First-principles data

Within PET-OMat-S (machine-learned potential), Hf2WSiO8 in R3m, #160 is found to have a V/N of 26.4 Å3/atom.

ordered InP0.25As0.75 in Amm2, #38 was studied in GFN1-xTB (tight binding), where its V/N equals 27.7 Å3/atom.

In3GaP3As in Pmm2 was studied in PET-OMat-S+D3(BJ) (machine-learned potential), where its V/N equals 24.8 Å3/atom.

Within LDA, ZnIn2S2Se2 in Cmm2, #35 is found to have a V/N of 24.1 Å3/atom.

Sr3AsBi in Pm-3m, #221 (at 4.5 GPa) was studied in PBE, where its V/N equals 36.0 Å3/atom.

CaF2-type cobalt disilicide was studied in LDA, where its V/N equals 12.2 Å3/atom. When it is measured, the volume is 12.87 Å³/atom (diffraction).

Within PBEsol, Au3In4Sn2 in P-3m1 is found to have a V/N of 23.8 Å3/atom.

Within PBE, TiTaSi2 in R-3m, #166 (-1% biaxial strain in the (0001) plane) is found to have a V/N of 16.7 Å3/atom.

Within rev-vdW-DF2, ordered W0.5Mo0.5O3 in P2_1/m, #11 (+1.5% biaxial strain in the (001) plane) is found to have a V/N of 12.8 Å3/atom.

Within RPBE, AgCuCl2 in P3m1, #156 (+2.4% biaxial strain in the (0001) plane) is found to have a V/N of 26.4 Å3/atom.

Within SevenNet-0 (machine-learned potential), LuGa3O6 in Cm, #8 (-1.2% biaxial strain in the (010) plane) is found to have a V/N of 11.9 Å3/atom.

KGaSiO4 in P6_3, #173 was studied in SevenNet-l3i5 (machine-learned potential), where its V/N equals 15.4 Å3/atom.